{"formula": "Ta₂Fe₃Ni", "sg": "#166", "xc": "DFT-PBEsol", "V/N [A^3/atom]": 12.5}
{"formula": "Nb₂V₂CN₃", "sg": "#156", "xc": "DFT-PBEsol", "bulk modulus B_0 [GPa]": 324}
{"formula": "ZrMnCoGe", "sg": "F-43m", "case": "+1.5% biaxial strain in the (001) plane", "xc": "DFT-PBEsol", "min. optical phonon freq. at Γ (imag. as negative) [1/cm]": 184.3}
{"formula": "Sr₃Sn₂O₇", "sg": "#65", "case": "in the Ba₃Sn₂O₇ lattice", "xc": "r²SCAN+rVV10", "calculated minimum direct energy gap [eV]": 2.607}
{"formula": "SnSi3", "sg": "P2/m", "xc": "hybrid DFT (HSE06)", "V/N [A^3/atom]": 23.3}
{"formula": "Pb₃SnS₄", "sg": "#123", "xc": "hybrid DFT (HSE06)", "remark": "without LO-TO splitting", "highest-frequency Γ mode without LO–TO splitting [1/cm]": 227}
{"formula": "Cu₂InScO₄", "sg": "#12", "xc": "EV93", "calculated minimum direct energy gap [eV]": 1.531}
{"formula": "RuPt₂CuAl₂", "sg": "#115", "xc": "DFT (LDA)", "near-Fermi-level density of states (DOS, window half-width ≈ 0.2 eV) [states/eV per atom]": 0.681}
{"formula": "RbAsSe₃", "sg": "#71", "xc": "HLE16", "remark": "doubtful", "mean high-frequency relative permittivity": 4.125, "isotropically averaged refractive index n(λ → ∞)": 2.031}
{"formula": "NaDyS2", "sg": "R-3m", "xc": "DFT-PBEsol", "a-axis length [Å]": 3.931, "c [Å]": 19.72, "density ρ [g cm⁻³]": 4.711, "mean nearest-neighbour distance [Å]": 2.760, "minimum distance from Dy to its nearest neighbors [Å]": 2.715, "maximum first-shell bond length around dysprosium [Å]": 2.715, "experimental value": "a = 3.979, c = 19.898 Å (powder, diffraction)"}
{"formula": "GaAl₄P₅", "sg": "#160", "xc": "PET-OMAD-S+D3(BJ) (machine-learned potential)", "formation energy per atom [eV atom⁻¹]": -0.48}
{"formula": "SiO₂", "sg": "#182", "case": "under uniaxial strain of +0.8% in the [0001] direction", "xc": "DFT-PBEsol", "elastic strain energy [meV atom⁻¹]": 0.680, "uniaxial normal stress (compression negative) [GPa]": 1.724}